Computed values

orthorhombic Rb$_2$LiVO$_4$ (Cmc2$_1$) was studied in DFT-r2SCAN, where its maximum local spin moment equals 0.000 μB.

Within DFT-PBEsol, cubic Mn$_{15}$Co (Pm-3m) is found to have a formation energy from the elements of 0.11 eV/atom.

tetragonal NaAuO (P4/mmm) was studied in SevenNet-l3i5 (machine-learned potential), where its lowest zone-center optical phonon frequency (negative if imaginary) equals 92.88 cm^-1.

AlB2-type VB2 (P6/mmm) (+1.6% uniaxial strain along [1-100]) was studied in DFT-PBEsol, where its N(E) within ~0.2 eV of E$_F$ equals 0.394 states/eV per atom, its avg. Fermi velocity v$_F$ equals 5.021 10⁵ m/s, its E(ε) − E(0) equals 3.873 meV per atom and its applied uniaxial stress (σ > 0 for tension) equals 10.05 GPa.

orthorhombic SnSiO$_4$ (Cmmm) (-0.5% [001] uniaxial strain) was studied in HSE06@PBE, where its theoretical min. direct gap equals 3.688 eV.

Within LDA (VWN), rhombohedral Zr$_3$Mn$_3$Bi$_2$ (R32) (magnetic ordering: ferromagnetic) is found to have a magnetic moment per atom of 0.72 μB/atom.

Mn2SeTe (R3m) (spins ferromagnetic) was studied in DFT (LDA) (remark: doubtful), where its N(E) within ~0.4 eV of E$_F$ equals 0.551 states/eV per atom and its degree of spin polarisation around E$_F$ equals -36.65 %.

tetragonal CuMnSb (I-4m2) (-1% [110] uniaxial strain) was studied in DFT-PBE, where its mean transverse strain ε$_{trans}$ equals 0.405 %.

Within HSEsol, trigonal Al$_4$TeSe$_2$S (P3m1) (strained +0.75% in shear between [1-100] and [0001]) is found to have a theoretical band gap of 1.22 eV.

Within DFT (LDA), CuPt-ordered GaAlAs$_2$ (R3m) (at 1 GPa) is found to have a lowest zone-center optical phonon frequency (negative if imaginary) of 63.76 cm^-1.

Within DFT (LDA), monoclinic Sc$_3$GaAlN$_5$ (Cm) is found to have a m$_h$* (harmonic average over directions) of 0.468 m_e.

trigonal CoPtAl$_2$ (P3m1) was studied in DFT (LDA), where its N(E) within ~0.4 eV of E$_F$ equals 0.677 states/eV per atom, its degree of spin polarisation around E$_F$ equals -26.17 % and its maximum local spin moment equals 1.723 μB.

Within PW91, a sheet of GaTe (+1.5% uniaxial strain in its plane, at right angles to a shortest lattice vector) is found to have an electron affinity of 4.01 eV.

rhombohedral VTiCN (R3m) (+2% [1-100] uniaxial strain) was studied in DFT-PBEsol, where its N(E) within ~0.2 eV of E$_F$ equals 0.426 states/eV per atom, its avg. Fermi velocity v$_F$ equals 4.311 10⁵ m/s, its E(ε) − E(0) equals 5.475 meV per atom and its applied uniaxial stress (σ > 0 for tension) equals 9.627 GPa.

Measurements on SnO2 (P42/mnm) find a volume of 11.92 Å³/atom (diffraction). fluorite-type tin dioxide was studied in DFT-PBE, where its V/N equals 11.7 A^3/atom.

monoclinic intermetallic ZrNbRe₂ (C2/m, no. 12) was studied in DFT-PBE, where its theoretical band gap equals 0.00 eV.

orthorhombic NaLaZr$_2$O$_6$ (Amm2) was studied in DFT-PBEsol (remark: doubtful: it includes the strain energy of another functional's geometry), where its formation energy from the elements equals -3.23 eV/atom.

trigonal W$_2$Mo$_2$S$_7$Te (P3m1) was studied in PET-OMAD-S+D3(BJ) (machine-learned potential), where its G$_H$ equals 50.39 GPa, its Hill Young's modulus E$_H$ equals 125.0 GPa, its elastic stiffness constant C$_{11}$ equals 233.7 GPa, its elastic stiffness constant C$_{12}$ equals 64.36 GPa, its elastic stiffness constant C$_{13}$ equals 24.43 GPa and its elastic stiffness constant C$_{33}$ equals 101.1 GPa.

orthorhombic InGaPSb (Pmm2) was studied in DFT-PBE, where its V/N equals 28.1 A^3/atom.

Within r²SCAN+rVV10, orthorhombic Sn$_4$C$_3$Ge (Amm2) (remark: doubtful: it includes the strain energy of another functional's geometry) is found to have a formation energy from the elements of 0.75 eV/atom.

monoclinic ZrTiN$_2$ (C2) was studied in DFT-PBEsol, where its V/N equals 10.6 A^3/atom.

Within DFT-PBEsol, tetragonal WMoN (I4$_1$md) (+2% [110] uniaxial strain) is found to have a N(E) within ~0.2 eV of E$_F$ of 0.606 states/eV per atom, an E(ε) − E(0) of 5.802 meV per atom and an applied uniaxial stress (σ > 0 for tension) of 8.033 GPa.

Within GW (G0W0 from LDA), trigonal WMoSeTe$_3$ (P3m1) (-0.75% (0001) biaxial strain) (remark: doubtful) is found to have a theoretical min. direct gap of 1.070 eV.

As measured, ZrO2 (P21/c) has a = 5.151, b = 5.212, c = 5.317 Å (high-resolution neutron powder diffraction, on the paper's own axes) and a density of 5.7 g/cm³ (baddeleyite, specific gravity). Within DFT-PBEsol, monoclinic zirconia (P2$_1$/c) is found to have an a-axis lattice constant of 5.128 angstrom, a lattice constant b of 5.213 angstrom, a cell parameter along the c axis of 5.295 angstrom, a calculated density of 5.865 g cm⁻³, a mean nearest-neighbour distance of 2.083 angstrom and a β (conventional cell) of 99.61 deg.